compound & symmetry & system & functional & remark & result & lab value \\
\hline
ScBr2I & C2/m & -1.2% biaxial strain in the (001) plane & PET-MAD-S 1.6+D3(BJ) (machine-learned potential) & - & cell volume per atom 33 Å³ per atom & - \\
AlYO₂S & No. 99 & ε_biax = -1.2% in the (001) plane & TASK & - & photon energy at which the absorption coefficient reaches 10 μm⁻¹ 5.875 eV; R(589 nm) 11.05 %; refractive index at a wavelength of 589 nm 1.996; optical constant k at λ = 589 nm 0.000; refractive index at a wavelength of 193 nm 2.638; optical constant k at λ = 193 nm 0.355 & - \\
Al₃Ag₂Sr & No. 191 & - & PET-OMat-S (machine-learned potential) & - & B_0 66 GPa & - \\
C₁₀H₆Cl₂N₂O₄ & No. 2 & - & HSE06+D3 & - & cell volume per atom 12 Å³ per atom & volume 11.90 Å³/atom (150 K, diffraction) \\
CePt & Cmcm & +2.4% uniaxial strain along [100] & GGA-PBEsol & - & net magnetic moment μ 0.2 μ_B/atom & - \\
Ag₄Nb & No. 12 & - & r²SCAN-L & - & mean density of states in a window of roughly ±0.4 eV centred on E_F 0.788 states/eV per atom & - \\
tungsten diselenide (WSe₂) & No. 187 & - & r²SCAN+rVV10 & - & cell volume per atom 21 Å³ per atom & WSe2 (P63/mmc): volume 20.15 Å³/atom (diffraction) \\
SnAg₂Pd₃ & No. 65 & - & optB88-vdW & - & enthalpy of formation -0.3 eV/atom & - \\
W₂Zr₂N₃ & No. 12 & uniaxial [100] strain of +0.8% & GGA-PBEsol & - & mean density of states in a window of roughly ±0.2 eV centred on E_F 0.252 states/eV per atom; strain energy 0.742 meV per atom; longitudinal stress in uniaxial tension (+) or compression (−) 2.384 GPa & - \\
PbSrTe₂ & No. 123 & - & GGA-PBEsol & - & Hill-averaged shear modulus G_H 21.61 GPa; modulus of elasticity (Hill average) 54.97 GPa; second-order elastic constant C11 69.77 GPa; second-order elastic constant C12 40.59 GPa; second-order elastic constant C13 9.37 GPa & - \\
AgOsTaO₆ & No. 149 & ε_biax = -2% in the (0001) plane & r²SCAN & - & cell volume per atom 12 Å³ per atom & - \\
Co6TiSi4 & P-6m2 & at 4 GPa & GGA-PBEsol & - & mean density of states in a window of roughly ±0.4 eV centred on E_F 0.739 states/eV per atom & - \\
MgScAlTe4 & I-4 & -0.5% uniaxial strain along [110] & GGA-PBEsol & doubtful & reciprocal of the direction-averaged inverse hole effective mass 0.972 m_e & - \\
Al₂NiFe & No. 123 & - & GGA-PBEsol & - & B_0 184 GPa & - \\
hexachlorobenzene (C₆Cl₆) & No. 14 & ε_biax = +0.5% in the (100) plane & HSE06+D3 & doubtful & reciprocal of the direction-averaged inverse hole effective mass 3.592 m_e & - \\
Ni₉Pt & No. 187 & spin polarisation off & r²SCAN & doubtful: the average over energy may be far from the value at the Fermi level itself, and can even change the other way & mean density of states in a window of roughly ±0.2 eV centred on E_F 3.305 states/eV per atom & - \\
Cu₃MoS₄ & No. 215 & using the MoCu₃Se₄ cell parameters & r²SCAN & - & second-order elastic constant C44 16.84 GPa; largest atomic spin magnetic moment 0.652 μ_B; ν (Hill average) 0.276; speed of sound (longitudinal, polycrystalline) 3.539 km s⁻¹; polycrystalline shear wave velocity 1.969 km s⁻¹; Debye temperature from elastic wave velocities 232.9 K & - \\
MoZnO₃ & No. 161 & - & GGA-PBEsol & - & mean density of states in a window of roughly ±0.2 eV centred on E_F 0.536 states/eV per atom; Hill-averaged shear modulus G_H 72.80 GPa; modulus of elasticity (Hill average) 195.6 GPa; second-order elastic constant C11 394.1 GPa; second-order elastic constant C12 208.7 GPa; second-order elastic constant C13 184.2 GPa & - \\
KSbCl4 & C2/m & - & r²SCAN+D3(BJ) & - & calculated energy gap 2.0 eV & - \\
triiron aluminide (Fe₃Al) & No. 225 & (111)-plane biaxial strain: +2%, cell clamped out of plane & LDA & - & net magnetic moment μ 1.3 μ_B/atom & unstrained Fe3Al (Fm-3m): saturation moment per atom 1.3 μB \\
Mg6SiGe3 & Cm & - & r²SCAN & - & cell volume per atom 19 Å³ per atom & - \\
Zr2Ti2CN3 & R3m & +2.4% uniaxial strain along [0001] & HSE & - & calculated energy gap 0.0 eV & - \\
Cd6S5Te & R3 & at 3 GPa & HSE & - & cell volume per atom 26 Å³ per atom & - \\
C₄H₈N₁₀O₈ & No. 2 & under 4.5 GPa pressure & r²SCAN+D3(BJ) & - & lattice parameter a 5.563 Å; b 6.909 Å; length of lattice vector c 7.485 Å; volumetric mass density 2.195 g cm⁻³; mean nearest-neighbour distance 1.194 Å; smallest first-neighbour distance of oxygen 1.221 Å & C4H8N10O8 (P-1): a = 5.769, b = 7.321, c = 8.406 Å (single crystal, 296 K, single-crystal X-ray diffraction, on the paper's own axes) \\
In₂AuTi₃ & No. 123 & ε_biax = +3% in the (001) plane & r²SCAN & - & cell volume per atom 19 Å³ per atom & - \\
Ni₃CoSiGe & No. 156 & under 3 GPa pressure & MS2 & - & mean density of states in a window of roughly ±0.2 eV centred on E_F 0.558 states/eV per atom & - \\
ordered In₀.₈Ga₀.₂As & No. 82 & - & PET-OMat-S (machine-learned potential) & without LO-TO splitting & highest optical phonon frequency at Γ 225 cm⁻¹ & In0.8Ga0.2As (alloy, F-43m): highest zone-centre phonon 250 cm⁻¹ (far-infrared reflectivity) \\
Ti₃Y₄O₁₂ & No. 148 & - & LAK & - & conduction-band effective mass 1.81 m_e & - \\
Ta2CN & I41/amd & - & MACE-MPA-0 (machine-learned potential) & - & enthalpy of formation -0.8 eV/atom & - \\
tin(IV) fluoride (SnF₄) & No. 15 & under 4 GPa pressure & HSE06+D3 & - & distance from Sn to its farthest first-shell neighbor 2.096 Å; volume change -7.704 % & - \\
CuPtBa₂ & No. 160 & ε_biax = -2.25% in the (0001) plane & PET-OMat-S (machine-learned potential) & - & strain energy 9.020 meV per atom; mean in-plane normal stress in the tension-positive convention -1.740 GPa & - \\
Pt₂WMoNbSi₆ & No. 1 & P1 ordered phase, 0% dissimilar pairs & GGA-PBEsol & - & enthalpy of formation -0.4 eV/atom & - \\